Calculated properties

[rev-vdW-DF2] rhombohedral CrBr3: computed electronic band gap = 1.32 eV [measured: optical gap = 1.68 eV (4.2 K, optical absorption)]
[PBEsol] YFe2Si2 (1 0 0) surface (I4/mmm), 9.8 Å thick film (remark: doubtful): surface energy γ = 2.63 J/m²
[r2SCAN] MnAl2O4 spinel, neutral vacancy on the oxygen sublattice, cell size N_atoms = 28: computed largest energy gap near the Fermi level = 1.937 eV, computed energy of the lowest unoccupied state relative to the highest occupied state = 1.937 eV
[PBEsol] BaSb2O6 (P-31m), neutral H interstitial, 27-atom cell, from the pure elements: formation energy = 1.06 eV
[PBE] SrBiO2Br (1 0 0) surface (Cmcm), 11.7 Å thick film: average nearest-neighbor distance = 2.421 Å, slab thickness between the outermost nuclei = 12.60 Å, shortest interatomic distance d_min = 2.085 Å
[MEAM (force field)] PdNi4 (R-3m): mean atomic volume = 11.9 Å³/atom
[PBE] Na4IrO4 (I4/m), (001) surface, 9.4 Å film: electron work function = 3.21 eV
[PBE] TiTaSi4 (F222), neutral Si vacancy (next to 9 Si, 2 Ta and 3 Ti), 36-atom cell, from the pure elements: formation energy = 2.14 eV
[SCC-DFTB (tight binding)] beta-tin Si (0 0 1) surface, 16.5 Å thick film: surface energy γ = 0.95 J/m² [measured: Si (Fd-3m): surface energy = 1.24 J/m² (single crystal, solid-vapour)]
[r2SCAN] Co2Al5 (P63/mmc), neutral Co interstitial, 28-atom cell, Co-rich: formation energy = 0.87 eV
[PBEsol] WMo5 (1 0 0) surface (C2/m), 3.8 Å thick film: density of states N(E) averaged over approximately EF ± 0.2 eV = 1.236 states/eV per atom
[r2SCAN+rVV10] Ag: density of states N(E) averaged over approximately EF ± 0.4 eV = 0.292 states/eV per atom, polarization-averaged intraband plasma energy = 9.384 eV, ρ0λ averaged over transport directions = 8.422 10⁻¹⁶ Ω m² [measured: plasma energy = 9.1 eV (Drude, interband term separate)]
[PBEsol] SnSi3Ge4 (P-43m): mean atomic volume = 22.9 Å³/atom
[SevenNet-l3i5 (machine-learned potential)] FeB-type YNi (Pnma): mean atomic volume = 20.3 Å³/atom [measured: volume = 20.34 Å³/atom (diffraction)]
[PBEsol] InSn (I-4m2): density of states N(E) averaged over approximately EF ± 0.4 eV = 0.528 states/eV per atom
[r2SCAN] Mo5As4 (1 1 0) surface (I4/m), 20.3 Å thick film (remark: doubtful: it includes the strain energy of another functional's geometry): surface energy γ = 1.06 J/m²